Computed values

orthorhombic TlPbI₃ (thallium lead iodide) (Cmcm) by revTPSS → lattice constant a 4.644 Å, lattice constant b 15.159 Å, lattice constant c 11.850 Å [lab value: a = 4.625, b = 14.885, c = 11.857 Å (diffraction, on the paper's own axes)]
monoclinic zinc diarsenide by AM05 → theoretical band gap 0.30 eV [lab value: band gap = 0.92 eV]
6H-Ba₃ZnSb₂O₉ by RPBE → electronic permittivity 4.33
α-cesium chloride by vdW-DF-cx → elastic constant C33 37.6 GPa, elastic constant C44 10.5 GPa, elastic constant C66 10.5 GPa [lab value: C44 = 8.04 GPa (CsCl type, single crystal, 298 K, adiabatic)]
rock-salt strontium oxide (Fm3̄m), r²SCAN-relaxed geometry by RPA → cohesive energy 5.03 eV per atom [lab value: cohesive energy = 240 kcal/mol]
C15 TaV2 (Fd-3m) by r²SCAN → elastic constant C33 268 GPa, elastic constant C44 25.6 GPa, elastic constant C66 25.6 GPa
monoclinic Tl₂SnS₃ (C2/m) by r²SCAN+rVV10 → formation energy -0.50 eV/atom
orthorhombic ZnSeO₃ (zinc selenite) (Pbca) by PBE → lattice constant a 6.391 Å, lattice constant b 11.987 Å, lattice constant c 7.548 Å [lab value: a = 6.225, b = 11.976, c = 7.188 Å (diffraction, on the paper's own axes)]
cubic CeS (cerium monosulfide) (Fm3̄m) by LAK (remark: in its own antiferromagnetic order) → magnetic moment 0.00 μB/atom
Magnéli phase V₅O₉ by PBEsol → volume 9.8 Å³/atom [lab value: volume = 10.09 Å³/atom (diffraction)]
tetragonal Mn₃O₄ (manganese(II,III) oxide) (I4₁/amd) by PET-OMat, harmonic, on a structure that the potential relaxed and DFT didn't (remark: without LO-TO splitting) → highest zone-center phonon 603 cm-1 [lab value: highest zone-centre phonon = 660 cm⁻¹ (tetragonal spinel, single crystal, 300 K, Raman scattering)]
zinc-blende GaP (F-43m) by optB88-vdW → theoretical band gap 1.45 eV [lab value: band gap = 2.26 eV (cubic, 300 K)]
trigonal SrGe₂ (strontium digermanide) (P3̄m1) by r²SCAN+rVV10 → lattice constant a 4.110 Å, lattice constant c 5.128 Å [lab value: a = 4.104, c = 5.165 Å (experimental value quoted from Evers et al.)]
BaH2 (Pnma) by LAK → lattice constant a 6.896 Å, lattice constant b 4.171 Å, lattice constant c 7.956 Å [lab value: a = 6.792, b = 4.168, c = 7.858 Å (diffraction, on the paper's own axes)]
monoclinic NaV₂O₄ (C2/c) by MS2 → lattice constant a 11.691 Å, lattice constant b 5.865 Å, lattice constant c 4.952 Å, cell angle β 104.95 degrees
zinc-blende aluminum arsenide (F4̄3m) by r²SCAN+D4 → longitudinal speed of sound 6.08 km/s, transverse speed of sound 3.48 km/s, Debye temperature 404 K [lab value: longitudinal speed of sound = 5.7 km/s (approximate, derived from GaAs/AlAs superlattice line frequencies with elastic model, along growth axis, Raman folded acoustic phonons), Debye temperature = 417 K (cubic, 300 K)]
hexagonal indium nitride by vdW-DF2 → bulk modulus 101 GPa [lab value: bulk modulus = 139 GPa (wurtzite, X-ray)]
cubic perovskite cesium tin chloride by HSE06 → theoretical least direct gap 1.43 eV [lab value: band gap = 2.83 eV (cubic perovskite, powder, 300 K, UV-visible diffuse reflectance)]
tetragonal PbO (lead(II) oxide) (P4/nmm), after r2SCAN+rVV10 structural relaxation by r²SCAN (remark: of the electrons alone, at long wavelengths) → refractive index 2.46, birefringence 0.112 [lab value: refractive index = 2.61 (litharge, average index, visible), size of the birefringence = 0.13 (litharge, at 671 nm, ordinary minus extraordinary index, Li light)]
rhombohedral PrAlO₃ (praseodymium aluminate) (R3̄c) by BEEF-vdW → bulk modulus 184 GPa
Mn3Al2Si3O12 (Ia-3d) by PBE0 → lattice constant a 11.612 Å [lab value: a = 11.62 Å (291.9 K, X-ray powder diffraction at 18.7 °C)]
skutterudite cobalt triarsenide by PBE+D3 (remark: without LO-TO splitting) → highest zone-center phonon 328 cm-1
spinel cadmium chromium selenide by HSE06 → Debye temperature 271 K [lab value: Debye temperature = 360 K (spinel, 90 K)]
cubic Tb₃Fe₅O₁₂ (terbium iron garnet) (Ia3̄d) by r²SCAN0 → lattice constant a 12.350 Å [lab value: a = 12.436 Å (garnet, 298 K)]